{"compound": "Cs4Tc6S13", "space_group": "C2/c", "method": "r2SCAN+rVV10", "ΔH_f [eV/atom]": -0.99}
{"compound": "Sc2(SeO3)3", "space_group": "No. 176", "lab value": "Sc2(SeO3)3 (amorphous): formation enthalpy = -660.91 kcal/mol (298 K, solution calorimetry)", "method": "r2SCAN+rVV10", "ΔH_f [eV/atom]": -1.97}
{"compound": "Na2HgIn3", "space_group": "P3m1", "method": "DFT-r2SCAN", "ΔH_f [eV/atom]": -0.23}
{"compound": "Cu2OCl2", "space_group": "No. 70", "lab value": "formation enthalpy = -90 kcal/mol (single crystal, 298 K)", "method": "r2SCAN+rVV10", "ΔH_f [eV/atom]": -0.80}
{"compound": "Ca2Rh5B4", "space_group": "No. 69", "method": "DFT-PBE", "calculated density [g/cc]": 6.96, "decomposition energy ΔE_d (compound minus competing phases) [meV atom⁻¹]": 3, "cohesive energy of the solid [eV/atom]": 5.84, "DOS(E_F) [per eV per atom]": 0.40}
{"compound": "ReF4", "space_group": "No. 139", "lab value": "ReF4 (tetragonal): density = 7.49 g/cm³ (298 K)", "method": "r2SCAN+rVV10", "calculated density [g/cc]": 7.29, "decomposition energy ΔE_d (compound minus competing phases) [meV atom⁻¹]": 36, "cohesive energy of the solid [eV/atom]": 4.48}
{"compound": "AgPO3", "space_group": "No. 19", "lab value": "AgPO3 (P21/c): volume = 13.24 Å³/atom (293 K, diffraction)", "method": "DFT-PBE", "cell volume per atom [Å³ per atom]": 16.2}
{"compound": "KMn2PS", "space_group": "No. 107", "system": "transition: Néel", "method": "r2SCAN+rVV10 fit to orders", "Weiss constant from a fit to ordered spin states [K]": -2711}
{"compound": "AcCoO3", "space_group": "R-3c", "method": "r2SCAN+U", "maximum on-site magnetic moment [μ_B]": 2.04, "spontaneous magnetization [T]": 0.39, "magnitude of the spin polarization at the Fermi level [%]": 100, "energetic preference for ferromagnetism over the lowest-lying alternative ordering [meV per magnetic atom]": 108.4}
{"compound": "K2VAsO5", "space_group": "No. 6", "system": "start: r²SCAN", "method": "GW (G₀W₀@r2SCAN)", "calculated E_g [eV]": 3.46}
{"compound": "Ag2Se", "space_group": "Cmcm", "method": "DFT-r2SCAN", "total magnetic moment per atom [Bohr magnetons per atom]": 0.00}
{"compound": "Zn2FeO3", "space_group": "No. 36", "system": "share: 35", "method": "HSE06 with 35% exact exchange", "HSE06 band gap with 35% exact exchange [eV]": 1.71}
{"compound": "LiAgTa2O6", "space_group": "I4/mmm", "method": "DFT-r2SCAN", "total magnetic moment per atom [Bohr magnetons per atom]": 0.00}
{"compound": "KAu2Al2", "space_group": "No. 139", "system": "no spin", "method": "DFT-r2SCAN", "bulk modulus K [GPa]": 52}
{"compound": "LuAgSn", "space_group": "No. 189", "method": "DFT-r2SCAN", "G [GPa]": 44, "Young's modulus E [GPa]": 111}
{"compound": "SrHgHf2O6", "space_group": "Imm2", "method": "r2SCAN+rVV10", "cell volume per atom [Å³ per atom]": 13.2}
{"compound": "cryolite-type Na3CuF6", "space_group": "P21/c", "method": "DFT-r2SCAN", "cell volume per atom [Å³ per atom]": 11.9}
{"compound": "Mg4MoSiO9", "space_group": "No. 115", "method": "DFT-PBE", "calculated density [g/cc]": 2.13, "cohesive energy of the solid [eV/atom]": 5.47}
{"compound": "GeTe", "space_group": "P63/mmc", "lab value": "GeTe (R3m): density = 6.14 g/cm³", "method": "r2SCAN+D4", "calculated density [g/cc]": 6.28, "DOS(E_F) [per eV per atom]": 0.29}
{"compound": "PdCl2", "space_group": "P-1", "lab value": "PdCl2 (phase not stated): density = 4 g/cm³ (291 K), cohesive energy = 2.83 eV per atom (heats of formation)", "method": "r2SCAN+rVV10", "calculated density [g/cc]": 4.36, "decomposition energy ΔE_d (compound minus competing phases) [meV atom⁻¹]": 14, "cohesive energy of the solid [eV/atom]": 3.05}
{"compound": "Fe2OBr4", "space_group": "C2/m", "method": "r2SCAN+U+rVV10", "maximum on-site magnetic moment [μ_B]": 3.49, "spontaneous magnetization [T]": 0.00, "energetic preference for ferromagnetism over the lowest-lying alternative ordering [meV per magnetic atom]": -210}
{"compound": "Li2CoSiO4", "space_group": "No. 82", "method": "r2SCAN+U", "maximum on-site magnetic moment [μ_B]": 2.49, "spontaneous magnetization [T]": 0.00, "energetic preference for ferromagnetism over the lowest-lying alternative ordering [meV per magnetic atom]": -1}
{"compound": "Sc2Ni2Be15", "space_group": "No. 166", "method": "DFT-r2SCAN", "calculated density [g/cc]": 3.10, "decomposition energy ΔE_d (compound minus competing phases) [meV atom⁻¹]": 14, "cohesive energy of the solid [eV/atom]": 4.16, "DOS(E_F) [per eV per atom]": 0.45}
{"compound": "CuBe2B", "space_group": "Fm-3m", "method": "r2SCANh", "cell volume per atom [Å³ per atom]": 8.1}